Calculated properties

Within r2SCAN meta-GGA, GaAl<sub>5</sub>N<sub>5</sub>As in R3 is found to have a computed band-gap energy of 2.26 eV.
Within HSE06 hybrid DFT, Mg2Sc in Fd-3m (remark: without LO-TO splitting) is found to have a maximum zone-center phonon frequency (no LO-TO splitting) of 391 cm^-1.
Within HSE06 hybrid DFT, ordered Ga<sub>0.5</sub>Al<sub>0.5</sub>N in P4/mmm (+2% biaxial (100) strain at constant perpendicular cell length) is found to have a computed band-gap energy of 2.17 eV.
Within DFT (PBEsol), CsCd4P2As in P4/mmm is found to have a hole effective mass m<sub>h</sub>* harmonically averaged over directions of 0.167 m_e, a G<sub>Hill</sub> of 16.89 GPa, a Hill-averaged Young's modulus of 43.04 GPa, an elastic stiffness constant C<sub>11</sub> of 80.73 GPa and an elastic stiffness constant C<sub>12</sub> of 16.02 GPa.
CuCdGaS3 in Cm (-3% biaxial strain in the (001) plane) was studied in r2SCAN meta-GGA, where its longest Ga bond length in the first coordination shell equals 2.332 Å and its ε<sub>zz</sub> (z normal to the (001) plane) equals 3.355 %.
TiIrSi in Pnma was studied in DFT-LDA, where its atomic volume equals 14.0 Å³ per atom.
Within DFT (PBEsol), β-Y2Si2O7 in C2/m (-0.75% biaxial strain in the (100) plane) (remark: without LO-TO splitting) is found to have a maximum zone-center phonon frequency (no LO-TO splitting) of 1054 cm^-1.
Mg<sub>2</sub>PdH<sub>4</sub> in I4/mmm was studied in PET-MAD-S 1.6 (machine-learned potential), where its bulk elastic modulus equals 72 GPa.
Within PET-OMat-S (machine-learned potential), AuPd<sub>2</sub>Sn in I-4m2 is found to have a G<sub>Hill</sub> of 19.40 GPa, a Hill-averaged Young's modulus of 55.43 GPa, an elastic stiffness constant C<sub>11</sub> of 148.1 GPa, an elastic stiffness constant C<sub>12</sub> of 140.6 GPa, an elastic stiffness constant C<sub>13</sub> of 112.9 GPa and an elastic stiffness constant C<sub>33</sub> of 147.9 GPa.
Within MEAM (force field), Ti<sub>5</sub>Pd in Cmmm (uniaxial [100] strain of +1%) (remark: without LO-TO splitting) is found to have a maximum zone-center phonon frequency (no LO-TO splitting) of 391 cm^-1.
Within PET-OMat-S (machine-learned potential), MgHfZn6 in P4/mmm (remark: without LO-TO splitting) is found to have a maximum zone-center phonon frequency (no LO-TO splitting) of 245 cm^-1.
Within HSE06 hybrid DFT, CdMn<sub>4</sub>Se<sub>4</sub>Te in Cm (fixed CdZn<sub>4</sub>Se<sub>4</sub>Te cell) is found to have a magnetization M of 2.00 μ_B/atom.
Li<sub>2</sub>Cd<sub>2</sub>BrCl<sub>5</sub> in P1 was studied in r2SCAN meta-GGA, where its frequency of the lowest Γ-point optical mode (negative values denote imaginary frequencies) equals 63.90 cm^-1.
Within r2SCAN meta-GGA, CrFeCoGa in F-43m (fixed CrFeCoSi cell) is found to have a computed band-gap energy of 0.00 eV.
Within bond-order (force field), sphalerite-type CdTe (uniaxial [110] strain of -1.6%) is found to have an atomic volume of 33.9 Å³ per atom. In the lab, unstrained CdTe (F-43m) shows a volume of 34.01 Å³/atom (diffraction).
Within r2SCAN meta-GGA, LaAuCdSb<sub>2</sub> in P3m1 (fixed LaAuZnSb<sub>2</sub> cell) is found to have a frequency of the lowest Γ-point optical mode (negative values denote imaginary frequencies) of 49.67 cm^-1.
Within PET-OMAD-S (machine-learned potential), HfWN<sub>2</sub> in P-6m2 is found to have a bulk elastic modulus of 255 GPa.
ordered MgS<sub>0.5</sub>Te<sub>0.5</sub> in I-42d was studied in r2SCAN meta-GGA (remark: without LO-TO splitting), where its maximum zone-center phonon frequency (no LO-TO splitting) equals 330 cm^-1.
BVO4 in I41/amd was studied in r2SCAN meta-GGA, where its Debye temperature from elastic constants equals 1063 K.
Within r2SCANh, K<sub>3</sub>GaP<sub>2</sub>O<sub>8</sub> in C2/m is found to have a computed E<sub>g</sub>^dir of 6.406 eV.
Ag3SbSe3 in R3c was studied in HSE06 hybrid DFT, where its computed E<sub>g</sub>^dir equals 2.124 eV and its hole effective mass m<sub>h</sub>* harmonically averaged over directions equals 0.408 m_e.
Within DFT (PBEsol), ZrV<sub>5</sub> in Cmmm is found to have a bulk elastic modulus of 160 GPa.
Hf2S3Se in C2/m was studied in rVV10, where its CBM effective mass equals 0.45 m_e.
Y3Sc3PtSi2 in P-62m was studied in DFT (PBEsol), where its average DOS within approximately ±0.2 eV of the Fermi level equals 1.458 states/eV per atom, its G<sub>Hill</sub> equals 37.38 GPa, its Hill-averaged Young's modulus equals 97.78 GPa, its elastic stiffness constant C<sub>11</sub> equals 120.4 GPa, its elastic stiffness constant C<sub>12</sub> equals 63.94 GPa and its elastic stiffness constant C<sub>13</sub> equals 70.06 GPa.
Within PET-MAD-S 1.6 (machine-learned potential), Li<sub>3</sub>BiS<sub>4</sub> in I-42m is found to have an atomic volume of 22.5 Å³ per atom.
PtPdSi in F-43m was studied in DFT-LDA, where its average DOS within approximately ±0.2 eV of the Fermi level equals 0.456 states/eV per atom and its average v<sub>F</sub> equals 6.384 10⁵ m/s.
TiMn2Ga in Fm-3m (-1.2% biaxial strain in the (001) plane) was studied in DFT (PBEsol), where its atomic volume equals 12.4 Å³ per atom.
Within PET-OMat-S (machine-learned potential), NiCu<sub>8</sub> in I4/mmm is found to have an atomic volume of 11.6 Å³ per atom.
Within r2SCAN meta-GGA, zinc-blende Si<sub>0.5</sub>Ge<sub>0.5</sub> in F-43m (ε<sub>biax</sub> = +1.5% in the (111) plane) is found to have an atomic volume of 21.8 Å³ per atom.
Ga5AlN4Sb2 in Pmm2 was studied in DFT (PBEsol), where its average DOS within approximately ±0.4 eV of the Fermi level equals 0.143 states/eV per atom.
Within r2SCAN meta-GGA, BaZrO<sub>3</sub> in R-3c is found to have a formation energy from the elements of -3.65 eV atom⁻¹. Experimentally, BaZrO3 (Pm-3m) has a formation enthalpy of -1779.5 kJ/mol, or -3.6886 eV/atom (298 K).
ZrPtCoAl in F-43m was studied in PET-OMat-S (machine-learned potential) (remark: not the ground state; without LO-TO splitting), where its maximum zone-center phonon frequency (no LO-TO splitting) equals 250 cm^-1.